DFT-PBEsol gives FePt5Zn4 in P4/mmm (remark: without LO-TO splitting) a top zone-centre optical mode of 257 cm^-1. N12 predicts that a (110)-oriented surface of Hf5Te4 in I4/m (15.0 Å film) has a work function Φ of 3.2 eV. optB86b-vdW gives a (11-20)-oriented surface of BiSnCs in P6_3mc (9.2 Å film) a valence band maximum below the vacuum level of 3.4 eV. DFT-HSE06 gives a substitutional In impurity at the Al site (site 3 of 7) in ordered Ga0.125Al0.875Sb in P3m1 (1 in 21) (remark: doubtful: it includes the strain energy of another functional's geometry) a ΔE_sub of 0.2 eV. DFT-HSE06 predicts that Ni2ZrGe3 in I4/mmm has an electronic density of states near the Fermi level (within about 0.4 eV) of 0.276 states/eV per atom. DFT-PBEsol predicts that SnGe4C2Si in I-4 has a ΔE_f of 0.5 eV atom⁻¹. RS-DDH predicts that a substitutional Sb impurity at the Al site in silver aluminum sulfide (AgAlS2) in P3m1 (1 in 9) has a theoretical widest band gap in the vicinity of the Fermi level of 1.881 eV and a theoretical energy separation between the highest filled and lowest empty states of 1.881 eV. Experiment gives undoped AgAlS2 (I-42d) a band gap of 3.19 eV (single crystal, 300 K, thermoreflectance). DFT-HSE06 predicts that a neutral H interstitial in Cr3V13 in Amm2 (32-atom cell, Cr-rich) (remark: doubtful: it includes the strain energy of another functional's geometry) has an energy of formation of -0.7 eV. DD-PBE0 predicts that a substitutional F impurity at the O site (site 5 of 12) in rubidium hydrogen selenate (RbHSeO4) in P1 (8.33% F) has a theoretical energy separation between the highest filled and lowest empty states of 4.598 eV, a M_tot per cell of 1 μB and a largest atomic spin magnetic moment of 0.233 μB. GW (G₀W₀@PBEsol) gives a substitutional Si impurity at the Ge site in germanium disulfide (GeS2) in P4_2/nmc (1 in 8) a theoretical widest band gap in the vicinity of the Fermi level of 2.509 eV and a theoretical energy separation between the highest filled and lowest empty states of 2.509 eV. In the lab, undoped GeS2 (amorphous, glass) shows an optical gap of 3.2 eV (approximate). DFT-r2SCAN gives a substitutional Na impurity at the Nb site in Pt2Nb in Immm (1 in 9) (remark: doubtful) a ΔE_sub of 3.0 eV. DFT-r2SCAN predicts that the (110) surface of RuIr3 in P4/mmm (9.5 Å film) (remark: doubtful) has an electronic density of states near the Fermi level (within about 0.2 eV) of 0.959 states/eV per atom. DFT-PBEsol gives Cl substituting for F in SrMnF6 in R-3m (1 in 24) a ΔE_sub of 2.6 eV. DFT-PBEsol predicts that SnPbSSe in Cm has a polycrystalline transverse sound velocity of 1.617 km/s and a Debye temperature Θ_D from the average sound velocity of 181.9 K. r2SCAN+rVV10 predicts that a substitutional Ti impurity at the Mn site in purpurite (manganese(III) phosphate) (25% Ti) (remark: not the ground state) has a M_tot per cell of 13 μB and a largest atomic spin magnetic moment of 4.070 μB. rMS-RPBEl gives a substitutional Al impurity at the Zn site in ordered Hg0.5Zn0.5S in Pmc2_1 (1 in 8) a theoretical widest band gap in the vicinity of the Fermi level of 0.858 eV and a theoretical energy separation between the highest filled and lowest empty states of 0.000 eV. HSE12s gives a sheet of At in Cmce (1 layer) a CBM depth below vacuum of 4.8 eV. PET-OMat-S (machine-learned potential) predicts that ordered Ta1.5Nb0.5Mo in P4/mmm (remark: without LO-TO splitting) has a top zone-centre optical mode of 217 cm^-1. r2SCAN+D3(BJ) predicts that ordered NbVS2.5Te1.5 in Pm has a D_calc of 5.197 g/cm^3, a mean NN distance of 2.488 angstrom, a lattice parameter a of 5.849 angstrom, a unit-cell parameter b of 3.384 angstrom, a c-axis length of 13.43 angstrom and a β (conventional cell) of 92.55 degrees. DFT-PBEsol predicts that the (001) surface of Pb2SO4F2 in C2/c (12.3 Å film) has a γ_surf of 0.3 J m⁻². Stillinger-Weber (force field) gives ordered Zn0.5Hg0.5Te0.125S0.125Se0.75 in Pm a polycrystalline transverse sound velocity of 1.866 km/s and a Debye temperature Θ_D from the average sound velocity of 211.4 K. LDA (VWN) predicts that an ultrathin sheet of ordered W0.5Mo0.5Te1.5Se0.5 has a theoretical energy band gap of 1.1 eV. rVV10 predicts that an ultrathin sheet of ordered Hf0.5Ti0.5S0.5Se1.5 in Pm (1 layer) has an electronic density of states near the Fermi level (within about 0.2 eV) of 0.165 states/eV per atom. DFT-PBEsol gives InBiSe3 in Pnma an effective mass of electrons of 0.30 m₀.